Simulation summary

| crystal | space group | system | method | remark | result | experimental value |
|---|---|---|---|---|---|---|
| rhodium vanadate | #109 | - | r2SCAN meta-GGA | - | optical dielectric constant 15.76 | - |
| Zn₂(BO₃)(OH) | #4 | - | r2SCAN+rVV10 | - | enthalpy of formation -1.9 eV per atom | formation enthalpy -3030 kJ/mol for Zn4B2H2O8 (powder, solution calorimetry in hydrochloric acid) |
| Pd₃ZnIn₂ intermetallic | #164 | wavelength: 633, thickness: 10 | PBEsol, for the best-conducting or the mean polarisation | above a zero of ε1 at 2.34 eV that is too damped to count | lowest plasmon resonance energy (max-conductivity or avg. polarization) 11.97 eV | - |
| TlSbSe₂ | #1 | - | r2SCAN+rVV10 | - | atomic volume 30 Å³ per atom | TlSbSe2 (Cmmm): volume 28.21 Å³/atom (diffraction) |
| TiSnSb (titanium tin antimonide) | #70 | - | r2SCAN meta-GGA | - | enthalpy of formation -0.3 eV per atom | - |
| LaNiPO | #129 | - | r2SCAN meta-GGA | - | net magnetic moment μ 0.0 μB per atom | - |
| LiLaI₂ (lithium lanthanum iodide) | #164 | - | r2SCAN+rVV10, from the Fermi surface | - | ⟨ħω_p⟩ 2.50 eV | - |
| potassium metaborate | #166 | - | HSE06 hybrid DFT | - | calculated energy band gap 6.0 eV | - |
| Li2NH | Pmmn | - | r2SCAN+D3 | - | density 1.53 g/cm³ | Li2NH (anti-fluorite, Fm-3m): density 1.48 g/cm³ |
| rubidium indium molybdate | #147 | - | r2SCAN meta-GGA | - | electronic contribution to the dielectric constant from r2SCAN 3.06 | - |
| BaEuS₆ (barium europium sulfide) | #81 | - | r2SCAN meta-GGA | - | atomic volume 23 Å³ per atom | - |
| KLiZnSe₂ (potassium lithium zinc selenide) | #119 | - | r2SCAN meta-GGA | - | calculated energy band gap 2.4 eV | - |